Calculated properties

DFT-PBEsol gives Cr<sub>3</sub>Te<sub>5</sub> (Pm-3m, cubic) a lowest principal resistivity ρ<sub>min</sub> at 300 K (phonon scattering only) of 14.73 micro-ohm cm.

DFT-r2SCAN gives CuPO<sub>3</sub> (P2<sub>1</sub>2<sub>1</sub>2<sub>1</sub>, orthorhombic) a heat of formation of -1.70 eV atom⁻¹.

DFT-HSE06 gives InTaO<sub>2</sub>F<sub>4</sub> (P2<sub>1</sub>/c, monoclinic) (remark: without LO-TO splitting) a top zone-centre optical mode of 991 cm-1.

Boltzmann equation in PET-MAD, on a structure that the potential relaxed and DFT didn't gives ZnGeN2 (I-42d) (temperature: 300, grain: 20) a directionally averaged lattice contribution to the thermal conductivity at 300 K (MLFF + BTE) of 64.44 W/mK, a largest principal value of the lattice thermal conductivity tensor at 300 K (machine learning interatomic potential, phonon BTE) of 67.66 W/mK, a smallest principal value of the MLIP-based BTE lattice thermal conductivity tensor at 300 K of 62.83 W/mK, a ratio of largest to smallest principal lattice thermal conductivity at 300 K from the phonon Boltzmann equation with a machine-learnt potential of 1.08, an average lattice thermal conductivity without isotope scattering at 300 K from the Boltzmann transport equation with a machine-learned interatomic potential of 71.07 W/mK and a MLIP-predicted mean relative line width of the phonon modes at 300 K from the Peierls-Boltzmann equation of 0.61 %.

DFT-r2SCAN gives PdSbAs (P2<sub>1</sub>3, cubic) an average volume per atom of 20.6 Å^3/atom.

DFT-r2SCAN gives a (001) slab of SrBrF<sub>5</sub> (P-1, triclinic) a specific surface energy of 0.23 J/m2.

Boltzmann equation in r2SCAN gives K6NaGeVO8 (P-1) an average relative linewidth ⟨Γ/ω⟩ at 300 K from the r2SCAN phonon Boltzmann equation of 9.14 %.

DFT-r2SCAN gives Sr<sub>6</sub>AuAl<sub>7</sub>O<sub>16</sub> (I-42d, tetragonal) a compression modulus of 102 GPa.

r2SCAN, quasi-harmonic to first order gives zincite (ZnO) a direction-averaged linear expansion coefficient α<sub>L</sub>(300 K) computed with the r2SCAN functional of 4.1 ppm/K, an average linear thermal expansion coefficient from 300 to 1000 K calculated with r2SCAN of 5.7 ppm/K, a r2SCAN Grüneisen parameter γ at 300 K of 0.65 and an α<sub>V</sub> B<sub>T</sub> (300 K, r²SCAN) of 1.81 MPa/K. Experiment gives it a linear thermal expansion coefficient of 4 10⁻⁶/K (average coefficient) and a Grüneisen parameter of 0.81.

PET-MAD, in a cluster expansion on structures that the potential relaxed and DFT didn't predicts that Mg2Cu3Al (R-3m) (pair: Al Cu) has an E<sub>ord</sub> (MLIP-CE) of 35 meV/atom.

r2SCAN+rVV10 gives MgIn2S4 (R-3m) a heat of formation of -1.00 eV atom⁻¹.

G₀W₀@r2SCAN gives SbTe<sub>4</sub> (C2/m, monoclinic) a G0W0 quasiparticle lifetime of electrons 2 eV above the Fermi level of 6.9 fs, an electron λ<sub>inel</sub> (2 eV, G₀W₀) of 4.6 nm, an electron λ<sub>inel</sub> (5 eV, G₀W₀) of 3.6 nm, a G0W0 hole lifetime at 2 eV of 6.9 fs and a G0W0 hole inelastic mean free path at 2 eV of 6.9 nm.

Boltzmann equation in r2SCAN+rVV10 gives BS (P6<sub>3</sub>/mmc, hexagonal) (temperature: 300) a direction-averaged lattice contribution to the thermal conductivity at 300 K from Boltzmann transport theory at the r2SCAN level of 162.15 W/mK, a r2SCAN+vdW average phonon linewidth-to-frequency ratio at 300 K of 0.3 % and a wave-like tunneling fraction of the lattice thermal conductivity at 300 K from the Boltzmann transport equation with r2SCAN of 0.04 %.

a learned potential, on a structure that the potential relaxed and DFT didn't predicts that HfCo<sub>3</sub> (Pm-3m, cubic) has a volume of the MLFF-optimized structure without DFT optimization of 12.86 Å^3/atom, a MLFF formation energy E<sub>form</sub> of the MLFF-optimised structure without DFT re-optimisation of -0.187 eV atom⁻¹ and a MLP-predicted formation energy with respect to competing phases for a structure relaxed by the MLP only, without DFT of 92 meV/atom.

DFT-HSE06 gives rhombohedral Lu<sub>6</sub>MoO<sub>12</sub> (temperature: 300) a BTE-calculated κ<sub>latt</sub> in the direction of easiest heat flow at 300 K (DFT-HSE06) of 3.12 W/mK, a HSE06-BTE average κ<sub>lat</sub> at 300 K with no isotope scattering of 2.68 W/mK, a fractional four-phonon scattering rate Γ<sub>4</sub>/Γ<sub>tot</sub> of heat-carrying phonons at 300 K from the HSE06 Boltzmann transport equation (BTE) of 18.9 %, a mean free path above which phonons carry half of the heat at 300 K (Boltzmann transport, HSE06) of 27.9 nm, an aa component of the lattice thermal conductivity tensor at 300 K (phonon Boltzmann equation, DFT-HSE06) of 2.46 W/mK and a lattice contribution to the thermal conductivity along b at 300 K (Boltzmann transport, HSE06 hybrid functional) of 2.46 W/mK.

a fit to the RPA's screening (on r2SCAN's bands) predicts that Hg<sub>2</sub>GeSe<sub>4</sub> (I-42m, tetragonal) has an inverse screening length of 1.18 Å⁻¹.

r2SCAN+U gives K2NiO2 (I4/mmm) a G of 16 GPa and a Young's modulus of 42 GPa.

DFT-r2SCAN gives B1 RaSe a magnetic moment per atom of 0.00 μB per atom.

Boltzmann equation in PET-MAD, on a structure that the potential relaxed and DFT didn't predicts that TlCuO (I4/m, tetragonal) (temperature: 300) has a directionally averaged lattice contribution to the thermal conductivity at 300 K (MLFF + BTE) of 0.71 W/mK, a largest principal value of the lattice thermal conductivity tensor at 300 K (machine learning interatomic potential, phonon BTE) of 0.80 W/mK, a smallest principal value of the MLIP-based BTE lattice thermal conductivity tensor at 300 K of 0.67 W/mK, a ratio of largest to smallest principal lattice thermal conductivity at 300 K from the phonon Boltzmann equation with a machine-learnt potential of 1.20, an average lattice thermal conductivity without isotope scattering at 300 K from the Boltzmann transport equation with a machine-learned interatomic potential of 0.72 W/mK and a MLIP-predicted mean relative line width of the phonon modes at 300 K from the Peierls-Boltzmann equation of 5.57 %.

vdW-DF3-opt2 predicts that YC (C2/m, monoclinic) has a theoretical density of 4.37 g/cc, an energy above the convex hull of competing phases of 87 meV/atom and a density of states at the Fermi energy of 0.39 per eV per atom.

DFT-HSE06 predicts that ScNbO<sub>4</sub> (P2<sub>1</sub>, monoclinic) has a calculated band gap E<sub>g</sub> of 3.88 eV. Experimentally, ScNbO4 (monoclinic wolframite-type, P2/c) has a band gap of 4.8 eV (powder, UV-vis diffuse reflectance).

DFT-PBEsol predicts that Er<sub>2</sub>HfS<sub>5</sub> (C2/m, monoclinic) (temperature: 300) has a maximum directional κ<sub>lat</sub> at T = 300 K from the phonon BTE with PBEsol force constants of 7.22 W/mK, a κ<sub>l</sub>,avg (300 K, isotopically pure, BTE, PBEsol) of 5.01 W/mK, a PBEsol-BTE ratio of four-phonon to total scattering for heat-transporting modes at T = 300 K of 9.0 %, a phonon mean free path at 50% cumulative lattice thermal conductivity at 300 K (BTE, PBEsol) of 66.5 nm, a PBEsol lattice thermal conductivity κ<sub>a</sub> at T = 300 K from the Peierls–Boltzmann equation of 2.17 W/mK and a lattice thermal conductivity along the b axis at 300 K from the Boltzmann transport equation with PBEsol of 7.22 W/mK.

Boltzmann equation in r2SCAN+D4, with Ga's mass set to 24 gives GaSiAsSe (P-6m2, hexagonal) (temperature: 300, mass of: Ga, mass: 24.0) a directionally averaged κ<sub>L</sub> at 300 K from the r2SCAN phonon BTE with one element's mass altered of 43.36 W/mK, a largest eigenvalue of κ<sub>lat</sub> (r2SCAN, phonon BTE, T = 300 K, one element's mass altered) of 64.28 W/mK, a minimum over directions of the lattice thermal conductivity κ<sub>l</sub> at 300 K from r2SCAN Boltzmann transport with mass substitution on one element of 1.53 W/mK, a r2SCAN-BTE phonon thermal conductivity anisotropy factor (highest/lowest direction) at 300 K after changing the atomic mass of one element of 41.89, a r2SCAN BTE isotope-pure κ<sub>ph</sub> at T = 300 K, averaged over directions, with one element assigned a different mass of 47.97 W/mK and a r²SCAN BTE mode-averaged phonon linewidth normalized by frequency at 300 K with mass substitution on one element of 0.36 %.

r2SCAN+rVV10 gives a (001) slab of Cs<sub>3</sub>AsTe<sub>3</sub> (C2/c, monoclinic) (remark: perhaps lowered by a distortion) a specific surface energy of 0.30 J/m2.

DFT-r2SCAN gives NaTh2Si6N11 (P4bm) a compression modulus of 147 GPa.

DFT-r2SCAN predicts that CsMgAl<sub>2</sub>F<sub>9</sub> (C2/c, monoclinic) has a heat of formation of -3.79 eV atom⁻¹.

DFT-PBEsol predicts that SrPo<sub>4</sub>Te<sub>3</sub> (Pm-3m, cubic) has a theoretical density of 7.76 g/cc, an energy above the convex hull of competing phases of 35 meV/atom and a density of states at the Fermi energy of 0.44 per eV per atom.

phonons at Γ and the response to a field (r2SCAN+rVV10) gives HgAsP (Pna2<sub>1</sub>, orthorhombic) (temperature: 600, bands: hse06, carriers: holes, doping: 19) an ε<sub>static</sub> as supplied to AMSET of 17.9 and an effective polar optical phonon energy ħω_po of 9 meV.

DFT-r2SCAN gives Lu2Y (P6/mmm) a G of 29 GPa and a Young's modulus of 70 GPa.

DFT-HSE06 gives Li3(O2)F (P63/mmc) a calculated lowest direct bandgap of 4.90 eV.

DFT-r2SCAN gives Au3Si4P4H (R3m) a heat of formation of -0.18 eV atom⁻¹.

DFT-r2SCAN predicts that ordered Cs<sub>0.5</sub>Na<sub>0.5</sub>VO<sub>3</sub> (C2/c, monoclinic) has a magnetic moment per atom of 0.00 μB per atom.